Computed values

strontium lutetium oxide (Fd-3m, cubic) by HSE06 → calculated lowest direct bandgap 5.17 eV, density 7.47 g/cc, decomposition energy ΔE_d (compound minus competing phases) 14 meV per atom
RbLi2YF6 (Pmma, orthorhombic) by r²SCAN → density 3.73 g/cc, decomposition energy ΔE_d (compound minus competing phases) 98 meV per atom, cohesive energy E_c 4.90 eV per atom
K2MnS2 (Ibam) by GGA-PBE → maximum atomic magnetic moment μ_max 3.76 μB, μ_0M_s 0.00 T, energy of the lowest non-ferromagnetic order relative to the ferromagnetic state -319 meV per magnetic atom; vs expt.: ordered moment 2.279 μB (orthorhombic K2MnS2 type, single crystal, for Mn, 4 K, single-crystal neutron diffraction)
CoCrF6 (P2_1/c, monoclinic), transition: Néel by r2SCAN+U fit to orders, mean field → MFA antiferromagnetic transition temperature T_N by energy-mapping analysis 410 K
TlSnSbSe3 (P6_3, hexagonal) by HSE06 → calculated bandgap 0.79 eV
AlB2-type manganese diboride (P6/mmm, hexagonal) by r²SCAN → V/N 7.9 A^3/atom; vs expt.: volume 7.92 Å³/atom (diffraction)
GdTa2BeB5 (P6_3/mmc, hexagonal) by r²SCAN → compression modulus 235 GPa
Ca2Pm3S4 (P-3m1) by r2SCAN+rVV10 → ΔH_f -2.09 eV per atom
Li2NiZrO4 (I-4m2, tetragonal) by r²SCAN → net spin moment 0.00 μB/atom
CaMn3V4O12 (C2/m, monoclinic) by r2SCAN+U → modulus of rigidity 103 GPa, Young's modulus E 265 GPa
Mg2NiGa (F-43m, cubic) by GGA-PBE → net spin moment 0.00 μB/atom
EuCdSi (P6_3mc, hexagonal) by r²SCAN → net spin moment 2.33 μB/atom
sodium beryllate (Ibam, orthorhombic), ion: Na, by: vacancy, directions: 1 by a learned potential (on structures that it relaxed and DFT didn't) → diffusion barrier of sodium vacancies along the easiest route, computed with a machine-learning force field (MLFF) 0.00 eV
Ni2AsSe (P-6m2, hexagonal) by r²SCAN → calculated bandgap 0.00 eV
cesium germanium trichloride (Cmc2_1, orthorhombic) by HSEsol → ΔH_f -1.40 eV per atom
BaNiTiSeS2 (Cmcm, orthorhombic) by r²SCAN → maximum atomic magnetic moment μ_max 0.35 μB, μ_0M_s 0.01 T, absolute spin polarisation at the Fermi level 56 %
HoIr2B2 (Fddd) by GGA-PBE → density 12.95 g/cc, decomposition energy ΔE_d (compound minus competing phases) -45 meV per atom, DOS(E_F) 0.45 per eV per atom
Li2LaPd2 (I4/mmm, tetragonal) by GGA-PBEsol → V/N 19.0 A^3/atom
MgTa2S4 (Pmma, orthorhombic) by r²SCAN → ΔH_f -1.38 eV per atom
Li2Mn2OSe2 (I4/mmm, tetragonal) by r²SCAN → ΔH_f -1.39 eV per atom
Sc2Zr2As3S (P4/mmm) by r²SCAN → density 5.56 g/cc, decomposition energy ΔE_d (compound minus competing phases) 62 meV per atom, cohesive energy E_c 5.42 eV per atom, DOS(E_F) 0.46 per eV per atom
LiSrBe3F9 (R3) by r²SCAN → density 2.75 g/cc, decomposition energy ΔE_d (compound minus competing phases) 47 meV per atom, cohesive energy E_c 5.21 eV per atom
MnVO(PO4) (C2/c, monoclinic) by r2SCAN+rVV10 (remark: the magnetic order is undecided) → maximum atomic magnetic moment μ_max 4.01 μB, μ_0M_s 0.00 T, energy of the lowest non-ferromagnetic order relative to the ferromagnetic state -1 meV per magnetic atom
Sc2Fe2C3 (C2/m, monoclinic) by r²SCAN → net spin moment 0.00 μB/atom